Computed values

We ran HSE06@PBE on tetragonal BaC2 and found that its theoretical band gap is 2.8 eV. We ran MACE-MPA-0 (machine-learned potential) on MgGeZn2O4 (P3m1) and found that its formation energy is -1.7 eV per atom. When CrTiCAs (R3m) is calculated with revPBE, the theoretical band gap is 0.0 eV. We ran GGA-PBEsol on D024 HfPd3 and found that its volume is 15 Å³ per atom. When it is measured, the volume is 15.57 Å³/atom (diffraction).